Computed values

We ran HSE on MgCdSSe (space group P3m1) (at the lattice parameters of MgZnSSe) and found that its theoretical band gap is 2.64 eV.
When Pt2MnGa (space group Fm-3m) is calculated with GGA-PBEsol, the formation energy is -0.44 eV/atom.
We ran GGA-PBE on Lu2GaScO6 (space group P-6m2) and found that its theoretical band gap is 2.96 eV.
We ran r²SCAN on Al5GaN6 (space group P4/mmm) (remark: doubtful) and found that its hole mass (harmonic mean over directions) is 0.595 m_e.
When CoCuAl2 (space group P4/mmm) is calculated with GGA-PBEsol, the lowest optical phonon at the zone centre (negative if imaginary) is 156.2 cm⁻¹.
We ran PET-OMat-S (machine-learned potential) on Al2AsSb (space group R3m) and found that its shear modulus (Hill average) is 32.46 GPa, its Young's modulus (Hill average) is 81.82 GPa, its elastic constant C11 is 104.7 GPa, its elastic constant C12 is 34.61 GPa, its elastic constant C13 is 29.56 GPa and its elastic constant C33 is 115.1 GPa.
We ran optB88-vdW on Ta (space group Im-3m) and found that its density of states within about 0.2 eV of the Fermi level is 1.387 states/eV per atom and its mean Fermi velocity is 5.850 10⁵ m/s.
We ran PET-MAD-S 1.6 (machine-learned potential) on gamma''-NbNi3 (space group I4/mmm) and found that its volume is 12.0 Å³/atom. Experiment gives NbNi3 (I4/mmm) a volume of 12.14 Å³/atom (diffraction).